Computed values

| compound | symmetry | system | theory | remark | calculated VBM–CBM gap [eV] | experiment |
|---|---|---|---|---|---|---|
| CaSrSi4(100) surface | I-4m2, no. 119 | 10.8 Å thick | optB86b-vdW | - | 0.00 | - |
| SrGeOSe2 | P212121 | (100) surface, 7.0 Å film | HSE06 | - | 3.32 | bulk SrGeOSe2 (orthorhombic, P212121): band gap = 3.16 eV |
| VTiO4(100) surface | I41md, no. 109 | 9.7 Å thick | r2SCAN+D3(BJ) | - | 0.00 | - |
| Al(001) surface | P4132, no. 213 | 5.2 Å thick | r2SCAN+D4 | - | 0.00 | bulk Al (phase not stated): band gap = 0 eV (a metal, no gap) |
| Hg2SeTe(100) surface | P-4m2, no. 115 | 20.2 Å thick | LDA | - | 0.00 | - |
| In5Ag | - | (010) film, with a thickness of about 13 Å | MS0 | - | 0.00 | - |
| IrCr(11-20) surface | P-6m2, no. 187 | 12.0 Å thick | HSE06 | - | 0.00 | - |
| In3Se2S2 | C2/m | (110) surface, 14.8 Å film | HSE06 | - | 0.75 | - |
| CsSn2Br5 | I4/mcm | - | r2SCAN | - | 2.70 | optical gap = 3.3 eV (powder, diffuse reflectance) |
| Sn2Al2Ba3(100) surface | Immm, no. 71 | 4.6 Å thick | PBEsol | - | 0.00 | - |
| Ba2TmCu3O6 | P4/mmm | - | HSE06 | doubtful | 0.56 | - |
| RuNb2Ta2 | C2/m, no. 12 | - | HISS | - | 0.00 | - |
| Nb6Mo5Al | Immm | - | HSE06 | - | 0.00 | - |
| Cu2MgSiSe3Te | Cm, no. 8 | - | LC-ωPBE | - | 6.58 | - |
| RbLiZnS2 | F222 | - | evGW0@r2SCAN | - | 4.49 | - |
| AlMnSi(110) surface | I4mm, no. 107 | 8.5 Å thick | optPBE-vdW | - | 0.00 | - |
| RhNbO4 | P2/c | (001) surface, 5.1 Å film | HSE06 | - | 2.00 | - |
| Rb2NaNiF6 | Fm-3m | (110) surface, 5.9 Å film | HSEsol | - | 3.43 | - |
| FeGeOS(010) surface | P212121, no. 19 | 3.6 Å thick | r2SCAN | - | 0.00 | - |
| PtTaS2Se2 | Cm, no. 8 | - | HSE12s | - | 0.00 | - |
| Pt2LaMg2 | I4/mmm, no. 139 | - | HSE06 | - | 0.00 | - |
| CoAsTe | P213, no. 198 | - | HSE06 | - | 1.06 | - |
| Co2RhMo | P3m1, no. 156 | - | PBEsol | - | 0.00 | - |
| Zn3Zr2Hf(101) surface | P4/mmm, no. 123 | 12.4 Å thick | vdW-DF-C09 | - | 0.00 | - |
| AlAgMg2Se4(100) surface | I-42m, no. 121 | 5.9 Å thick | HSEsol | - | 2.17 | - |
| Al3Pd2RhHf3(10-10) surface | P-62m, no. 189 | 12.4 Å thick | PBEsol | - | 0.00 | - |
| Sc3AsSe2 | C2/m | (010) surface, 11.5 Å film | vdW-DF2 | - | 0.00 | - |
| CoFCl | P21/m, no. 11 | sheet, 2 layers thick | sX-LDA | - | 5.87 | - |
| CrP2 | - | (100) film, about 7 Å thick, with tungsten in place of the outermost chromium | MS0 | - | 0.00 | - |
| Mg2Pb2SnS5 | R-3m | (11-20) surface, 3.9 Å film | HSE06 | - | 2.90 | - |
| TaHfGe(101) surface | P4/nmm, no. 129 | 10.2 Å thick | HSE06 | - | 0.00 | - |
| Mg2Cu3P | P63/mmc | (10-10) surface, 8.6 Å film | HSE06 | - | 0.00 | - |